HSE run on Sn2Cu3NaO6 (space group No. 12) finished: theoretical band gap = 1.82 eV [lab value: Sn2Cu3NaO6 (C2/c): band gap 2.2 eV (powder, diffuse reflectance at room temperature)]
GGA-PBEsol run on Cu2HfLi (space group No. 121) finished: magnetization M = 0.00 μB/atom